MACE-MPA-0 (machine-learned potential) gives SnSi$_3$O$_8$ (P1, no. 1) a formation enthalpy of -2.56 eV/atom.

DFT (LDA) gives TaP (tantalum monophosphide) (P-6m2, no. 187) ((0001)-plane biaxial strain: -1.2%) a near-Fermi-level density of states (DOS, window half-width ≈ 0.2 eV) of 0.141 states/eV per atom, a strain energy per atom of 4.514 meV/atom and an average in-plane normal stress (+ tensile, − compressive) of -3.964 GPa.

DFT-PBE gives BiFe$_2$AlO$_6$ (R3, no. 146) ((0001)-plane biaxial strain: -0.8%) a CBM effective mass of 1.71 m₀.

PET-OMat-S (machine-learned potential) predicts that NbMo$_3$Te$_8$ (P-6m2, no. 187) (remark: doubtful: it includes the strain energy of another functional's geometry) has a formation enthalpy of -0.31 eV/atom.

MACE-MPA-0 (machine-learned potential) gives VMoN$_2$ (Pmm2, no. 25) a lowest zone-center optical phonon frequency (negative if imaginary) of 170.2 cm-1.

DFT (LDA) predicts that hexagonal boron nitride (uniaxial [1-100] strain of -1%) (remark: doubtful: the cell may not be fully relaxed) has a theoretical E$_g$^dir of 3.439 eV. As measured, BN (hexagonal (layered), P63/mmc) has a smallest direct gap of 6.42 eV (film, 300 K, photocurrent excitation spectroscopy).

DFT (LDA) gives 3R-MoS2 (R3m) (at 2 GPa) a volume per atom of 16.3 Å3/atom. Measurements on MoS2 (R3m) at ambient pressure find a volume of 17.68 Å³/atom (diffraction).

DFT (LDA) predicts that TiVO$_4$ (Cm, no. 8) has a highest spin moment of any atom of 0.940 μB.

DFT-PBEsol gives W$_2$GeSiO$_8$ (C2/m, no. 12) a volume per atom of 9.8 Å3/atom.

HSE06@PBE gives ZnCdTe2 (P-4m2) (at 3 GPa) a theoretical E$_g$^dir of 1.825 eV.

DFT-PBE gives SrGeO3 (R32) a volume per atom of 13.2 Å3/atom. Experiment gives SrGeO3 (C2/c) a volume of 15.91 Å³/atom (293 K, diffraction).

PET-MAD-S 1.6 (machine-learned potential) gives Mo$_2$Ru$_2$CN$_3$ (P3m1, no. 156) a volume per atom of 10.6 Å3/atom.